PBE run on BaZrAl4Ge4 (P2/m), -0.5% biaxial strain in the (001) plane finished: largest Ba–ligand distance in the first coordination shell = 3.680 Å, (001) out-of-plane strain = 0.612 %
HSE06 run on BiTl2SbTe4 (C2/m) finished: calculated band gap = 0.39 eV
PBEsol run on SrCaRu2O6 (I-42m), +1% biaxial strain in the (001) plane finished: average DOS within approximately ±0.2 eV of the Fermi level = 0.764 states/eV per atom, spin polarization near the Fermi level = -21.80 %, maximum spin magnetic moment on a single atom = 0.569 μB, strain-induced change in total energy = 1.398 meV atom⁻¹, mean in-plane stress (negative in compression) = 0.019 GPa
PET-OMAD-S (machine-learned potential) run on cubic LaAlO3 (Pm-3m), +3% uniaxial strain along [111], other dimensions held finished: frequency of the lowest Γ-point optical mode (negative values denote imaginary frequencies) = -45.34 cm⁻¹
MACE-MPA-0 (machine-learned potential) run on NiFeRu2 (C2/m), +1.2% equibiaxial strain in (001) finished: strain-induced change in total energy = 3.670 meV atom⁻¹, mean in-plane stress (negative in compression) = 3.775 GPa
PBEsol run on VHfN2 (P4/mmm), AFM stacking of FM (100) layers finished: magnetization M = 0.00 μ_B/atom
r²SCAN run on AuIn2Sb3 (P-3m1), lattice fixed to that of In2GaSb3 finished: average DOS within approximately ±0.2 eV of the Fermi level = 0.524 states/eV per atom
PBEsol run on AgNa2TlO2 (I4mm) finished: hole effective mass (harmonic mean over directions) = 0.579 m_e, isotropic shear modulus μ (Hill approximation) = 10.48 GPa, Young's modulus (Voigt–Reuss–Hill average) = 28.89 GPa, elastic modulus C11 = 79.57 GPa, elastic modulus C12 = 16.73 GPa
PBE run on Cu3Pt3Co (Imm2), +2.25% equibiaxial strain in (001) finished: magnetization M = 0.33 μ_B/atom
LDA run on Mo2S2SeTe (P3m1), -0.5% equibiaxial strain in (0001) finished: volume per atom = 19.3 Å3/atom
r²SCAN run on CaAs2O6 (P-31m) (remark: doubtful) finished: hole effective mass (harmonic mean over directions) = 3.325 m_e
WC run on AuO2 (P42/mnm) (remark: doubtful: it includes the strain energy of another functional's geometry) finished: total energy with respect to the Fd-3m structure = -158.5 meV atom⁻¹
PBEsol run on Zn2Ca3SrP4 (Amm2) finished: formation enthalpy = -0.83 eV per atom
LDA run on CuCl2 (P4/mmm) finished: volume per atom = 22.5 Å3/atom [experimental value: CuCl2 (C2/m): volume = 21.92 Å³/atom (diffraction)]
PBE run on ScGe2SbTe5 (P3m1), -0.5% equibiaxial strain in (0001) finished: hole effective mass (harmonic mean over directions) = 0.126 m_e
Stillinger-Weber (force field) run on Cd3ZnS4 (P-43m) finished: volume per atom = 23.5 Å3/atom